Calculated properties

TiMoN₂ in Pmmn by r2SCAN+rVV10 (remark: doubtful: it includes the strain energy of another functional's geometry) → formation enthalpy -1.30 eV/atom
WRh in Pmma, (010) biaxial strain, ε = +1.2% by r²SCAN → density of states N(E) averaged over approximately E_F ± 0.2 eV 0.723 states/eV per atom, mean Fermi speed 5.337 10⁵ m/s, E_strained − E_unstrained 8.582 meV/atom, mean in-plane stress (negative in compression) 7.832 GPa
Ge₅Si₃ in R3m, +2.4% uniaxial deformation along [112̄0] by HSE06 → average volume per atom 22.1 Å^3/atom
hcp Ru in P6₃/mmc, +2% uniaxial deformation along [11̄00] by MS-PBEl → average volume per atom 13.6 Å^3/atom; vs observed: unstrained Ru (P63/mmc): volume 13.57 Å³/atom (diffraction)
ZrHf₂O₆ in Cm by r2SCAN+D3(BJ)-ATM → average high-frequency dielectric constant 4.356, long-wavelength refractive index n_∞ averaged over polarisation directions 2.087
ZrS₂ in R3̄m, (0001) biaxial strain, ε = +0.5% by vdW-DF-cx → calculated band gap 0.93 eV; vs observed: unstrained ZrS2 (phase not stated): band gap 1.68 eV (indirect)
MgCuIn in F4̄3m by LDA → average volume per atom 18.8 Å^3/atom
Al7P2As5 in R3m, on the lattice of Ga7P2As5 by r²SCAN → calculated E_g^dir 2.683 eV